Computed values

Calculations on C10H24Cu2N4O8 (P-1) (2 GPa) with r2SCAN+D3(BJ) (remark: not the ground state; doubtful: two programs disagree under rVV10) yield a directionally averaged hole effective mass (harmonic mean) of 2.772 m_e and a max. atomic spin moment ms of 0.641 μB. With PBEsol+DMFT, we obtain for V2CAs2 (R-3m) (+0.75% biaxial strain in the (0001) plane) a maximum long-time d-shell magnetic moment in the paramagnetic phase of 0.137 μB, a maximum short-time (τ = 0) d-shell moment of 1.779 μB and a mass enhancement m*/m of 1.155. With DFT-HSE06, we obtain for Al2In3Sb3As2 (Cm) (0.5 GPa) a calculated minimum direct energy gap of 0.861 eV. Calculations on C5H14ClN3 (P21/c) (2 GPa) with DSH yield a calculated band-gap energy of 8.0 eV. With DFT-PBEsol, we obtain for Al3CuSc2 (P3m1) (remark: without LO-TO splitting) a maximum zone-center phonon frequency (no LO-TO splitting) of 401 1/cm. With PBEsol+DMFT, we obtain for Ti2TaS2Se4 (Cm) (ε_biax = -1.5% in the (001) plane) a maximum long-time d-shell magnetic moment in the paramagnetic phase of 0.119 μB, a maximum short-time (τ = 0) d-shell moment of 1.502 μB and a mass enhancement m*/m of 1.095. Calculations on Cr2OSBr2 (Pmmn) (0.5 GPa) with r2SCAN+rVV10 yield a V/N of 20 Å³/atom. With DFT-HSE06, we obtain for ZrV2MgO6 (R3) (in the ferromagnetic phase) a max. atomic spin moment ms of 1.869 μB. Calculations on BN (boron nitride) (Fmm2) (applied [100]–[010] shear of +1.5%) with DFT (LDA) yield a conduction-band effective mass of 0.45 m_e. With r2SCAN+D3(BJ), we obtain for K2SI3Br3 (Fmm2) (ε_biax = +2.4% in the (001) plane, all other strains zero) a calculated minimum direct energy gap of 1.404 eV. Calculations on CuLaO3 (R-3c) (uniaxial strain ∥ [0001]: -3%) with DFT-r2SCAN yield a V/N of 11 Å³/atom. Experiment gives unstrained CuLaO3 (R-3c) a volume of 11.54 Å³/atom (diffraction). With DFT-HSE06, we obtain for Cu2SiSe3 (Cc) (ε_biax = +4.5% in the (100) plane, all other strains zero) a photon energy at which the absorption coefficient reaches 10 μm⁻¹ of 1.613 eV, an optical reflectivity at a wavelength of 589 nm of 29.68 %, an index of refraction at 589 nm of 3.123, a 589 nm extinction coefficient of 0.876, an index of refraction at 193 nm of 2.535 and a 193 nm extinction coefficient of 1.435. With DFT-r2SCAN, we obtain for GaFeMoC (P-3m1) a shear sound speed (polycrystalline) of 3.101 km s⁻¹ and an elastic Debye temperature θD of 453.1 K. Calculations on ZrWSe3Te (P-3m1) with DFT (LDA) yield a D(E) averaged from about 0.4 eV below to about 0.4 eV above EF of 0.257 states/eV per atom. Calculations on SnInSc4C2 (P-6m2) with r2SCAN+SOC yield an E_f of -0.8 eV/atom. Calculations on Au3Sn (Fm-3m) with DFT-r2SCAN yield an E_f of 0.0 eV/atom.